First-principles data

formula & symmetry & case & theory & remark & result & lab value \\
\hline
BiFeS3 & R3m & at 8 GPa & DFT (PBE) & - & average DOS within approximately ±0.2 eV of the Fermi level 0.659 states/eV per atom; spin polarisation in the vicinity of the Fermi level -21.14 %; maximum spin magnetic moment on a single atom 1.231 μ_B & - \\
SiO$_{2}$ & I4/mmm & - & DFT (PBEsol) & - & E$_{f}$ -2.88 eV atom⁻¹ & SiO2 (alpha quartz, P3121): formation enthalpy = -910.7 kJ/mol (single crystal, 298.15 K) \\
HfH$_{2}$ & I4/mmm & at the lattice parameters of TiH$_{2}$ & WC & - & average DOS within approximately ±0.2 eV of the Fermi level 0.200 states/eV per atom & - \\
B2 LuAu & Pm-3m & - & vdW-DF-cx & - & average DOS within approximately ±0.2 eV of the Fermi level 0.475 states/eV per atom; ⟨v$_{F}$⟩ 7.197 10⁵ m/s; modulus of rigidity (Hill average) 46.92 GPa; Young's modulus (Voigt–Reuss–Hill average) 124.8 GPa; C$_{11}$ 168.5 GPa; C$_{12}$ 100.0 GPa & - \\
KNbO3 & Pm-3m & - & LAK & - & volume per atom 13.3 Å3/atom & KNbO3 (P4mm): volume = 12.98 Å³/atom (diffraction) \\
θ-TaN & P$\bar{6}$m2 & (0001)-plane biaxial strain: +2.4%, cell clamped out of plane & DFT (PBEsol) & - & lowest optical phonon frequency at Γ (imaginary shown as negative) 493.8 cm^-1 & - \\
Zn$_{2}$Mg$_{2}$S$_{3}$Te & P3m1 & - & DFT (PBE) & - & volume per atom 23.9 Å3/atom & - \\
rutile TiO2 & P42/mnm & -1% uniaxial strain along [001] & GFN1-xTB (tight binding) & - & strain energy per atom 0.754 meV per atom; applied uniaxial stress (σ > 0 for tension) -2.639 GPa & - \\
Pb$_{2}$Ni$_{3}$S$_{2}$ & R$\bar{3}$m & (0001)-plane biaxial strain: +3%, cell clamped out of plane & hybrid DFT (HSE06) & - & computed band-gap energy 0.00 eV & - \\
Ge$_{2}$SnN$_{4}$ & R3m & - & PET-OMAD-S (machine-learned potential) & - & lowest optical phonon frequency at Γ (imaginary shown as negative) 124.1 cm^-1 & - \\
B1 PbS & - & - & DFT (PBE) & - & isotropic Poisson ratio (VRH) 0.260; aggregate compressional wave velocity V$_{P}$ 3.573 km s⁻¹; isotropic aggregate V$_{S}$ 2.034 km s⁻¹; Debye characteristic temperature from elastic data 224.2 K & Poisson's ratio = 0.27 (polycrystal, PECS sintered), longitudinal speed of sound = 3.77 km/s (galena), transverse speed of sound = 2.05 km/s (from the shear modulus and density), Debye temperature = 229 K (rock salt, 300 K) \\
ordered CdSe$_{0.4}$Te$_{0.6}$ & Cm & - & r2SCAN0 & - & computed band-gap energy 2.13 eV & CdSe0.4Te0.6 (alloy): band gap = 1.32 eV (minimum of gap versus composition) \\
L10 CuNi & - & +0.5% axial strain in the [110] direction & PET-OMat-S (machine-learned potential) & - & strain energy per atom 0.096 meV per atom; applied uniaxial stress (σ > 0 for tension) 0.532 GPa & - \\
SnTi$_{2}$Ca$_{3}$O$_{9}$ & P4/mmm & - & DFT (PBEsol) & - & volume per atom 11.9 Å3/atom & - \\
Y2TaNbO8 & C2 & - & DFT (r2SCAN) & - & computed minimum direct energy gap 4.396 eV & - \\
GeBi$_{2}$Sb$_{2}$I$_{2}$ & R$\bar{3}$m & - & rev-vdW-DF2 & - & conduction-band effective mass 0.09 m0 & - \\
MnBa$_{4}$O$_{5}$ & I4/m & - & PBE+U & - & E$_{f}$ -2.60 eV atom⁻¹ & - \\
hcp Ir & P6$_{3}$/mmc & under 10 GPa pressure & DFT-LDA & - & lowest optical phonon frequency at Γ (imaginary shown as negative) 135.4 cm^-1 & - \\
B2 CoGa & Pm-3m & - & DFT (r2SCAN) & - & average DOS within approximately ±0.2 eV of the Fermi level 0.530 states/eV per atom; ⟨v$_{F}$⟩ 2.793 10⁵ m/s & - \\
Hg$_{2}$BaPAs & P4mm & at the lattice parameters of BaSn$_{2}$PAs & DFT (PBEsol) & doubtful & average DOS within approximately ±0.2 eV of the Fermi level 0.568 states/eV per atom & - \\
ordered GaP$_{0.2}$As$_{0.8}$ & I$\bar{4}$ & - & GW (G0W0 from PBE) & - & computed minimum direct energy gap 1.198 eV & GaP0.2As0.8 (alloy, F-43m): band gap = 1.67 eV (polycrystal, 1e+17 carriers per cm³, 300 K, direct, electroreflectance) \\
GaScAl2O6 & R3 & +1.6% biaxial strain in the (11-20) plane & DFT (PBE) & doubtful & direction-averaged hole mass m$_{h}$ (harmonic mean) 1.701 m0 & - \\
Al3AsSb2 & I-4m2 & - & DFT (PBE) & - & E$_{f}$ -0.25 eV atom⁻¹ & - \\
ScLaO$_{3}$ & P3m1 & - & DFT (r2SCAN) & - & lattice parameter a 3.697 Å; unit-cell parameter c 5.866 Å; mass density 5.544 g/cm3; average distance from each atom to its closest neighbor 2.195 Å; minimum first-shell distance around La 2.351 Å; distance from La to its farthest first-shell neighbor 2.480 Å & ScLaO3 (perovskite, Pnma): density = 5.786 g/cm³ (from unit-cell volume) \\